TaZrTe4 (P2/m); PBE+D3(BJ); energy of formation -0.59 eV/atom
ZrSnS2Se2 (Pm); rev-vdW-DF2; shear modulus (Hill average) 16.23 GPa; Young's modulus (Hill average) 41.43 GPa; Poisson's ratio (Hill average) 0.277
zinc blende GaP (110) (F-43m, #216), film thickness 11.7 Å; PBEsol; ionization energy 5.34 eV; vs experiment: ionisation energy 6.01 eV ((110) face)
NiCoFe2 (110) (P4/mmm, #123), film thickness 8.2 Å; revPBE; net moment 2.04 μB/atom